Fe3Si2 (space group R-3m) by MACE-MPA-0 (machine-learned potential) -> atomic volume 12.3 Å³ per atom
AgCo2Sn4 (space group R-3m) by DFT (r2SCAN) -> atomic volume 19.6 Å³ per atom
UHg2 (space group P6/mmm), +3.6% biaxial strain in the (0001) plane by hybrid DFT (HSE06) -> atomic volume 24.1 Å³ per atom [experimental value: unstrained UHg2 (P6/mmm): volume 23.00 Å³/atom (diffraction)]
Ge3H12AlN (space group R3m) by mTASK -> calculated minimum vertical band gap 7.340 eV
Ba3CaIr2O8 (space group P-3m1) by MACE-MPA-0 (machine-learned potential) -> minimum optical phonon frequency ω_min at the Γ point (imaginary modes negative) -128.3 cm-1
CdAl4SbAs3Se (space group Pm), +2.25% biaxial strain in the (100) plane by hybrid DFT (HSE06) -> length of lattice vector a 7.058 Å, cell length b 4.220 Å, cell length c 17.57 Å, crystallographic density D_x 4.138 g/cm³, average nearest-neighbor distance 2.508 Å, d_min(Cd–first shell) 2.644 Å
KCd2BO3F2 (space group R32) by DFT (PBEsol) -> atomic volume 19.7 Å³ per atom
Li2SiTe3 (space group Imm2) by DFT (r2SCAN) -> atomic volume 29.5 Å³ per atom
C4O2S4 (space group P21/c), at 1 GPa by DFT (LDA) -> calculated minimum vertical band gap 2.417 eV
Mg2Gd3Cd (space group Cmmm) by BEEF-vdW -> magnetic moment 3.78 μB/atom
CsLuCdTe3 (space group Cmcm) by DFT (PBEsol) -> E_form -1.02 eV/atom
TiNb2PtCu6 (space group P4mm) by DFT (PBEsol) -> DOS within ~0.2 eV of E_F 0.791 states/eV per atom
CaAuGa6 (space group P4/mmm), +3% biaxial strain in the (001) plane, other dimensions held by DFT (r2SCAN) -> average nearest-neighbor distance 2.708 Å, d_min(Ca–first shell) 3.442 Å, maximum first-shell Ca–neighbour separation r_max 3.454 Å
RhSn2 (space group Fm-3m) by DFT (LDA) -> bulk elastic modulus 122 GPa
Ga3AlBAs5 (space group R3m) by PET-OMat-S (machine-learned potential) (remark: without LO-TO splitting) -> ω_max(Γ) 601 cm-1
Al3Ga3P2As4 (space group P3m1) by hybrid DFT (HSE06) -> calculated VBM–CBM gap 1.78 eV
Zr2I5Br (space group Amm2) by r2SCAN+D3(BJ) -> calculated VBM–CBM gap 0.15 eV
AlSiTe3 (space group C2/m), on the lattice of InSiTe3 by DFT (r2SCAN) -> calculated minimum vertical band gap 1.520 eV
Mn2IrNi3Ga2 (space group P-4m2) by DFT (PBEsol) -> bulk elastic modulus 194 GPa
Cu2Sn3Pb (space group Pn-3m) by DFT (PBEsol) -> bulk elastic modulus 71 GPa
LaPtAlGe (space group Cmcm) by SevenNet-l3i5 (machine-learned potential) -> E_form -1.09 eV/atom
Ta5VPt2 (space group P-4m2), spins ferromagnetic by WC -> DOS within ~0.4 eV of E_F 1.043 states/eV per atom, degree of spin polarisation around E_F 3.45 %, maximum site-projected spin moment 0.321 μB
Ba3Cu6SiGe2 (space group C2/m), +2.25% biaxial strain in the (001) plane, other dimensions held by DFT (r2SCAN) (remark: doubtful) -> strain-induced change in total energy 12.81 meV/atom
Fr2NaLiSe2 (space group P-4m2) by hybrid DFT (HSE06) -> atomic volume 32.9 Å³ per atom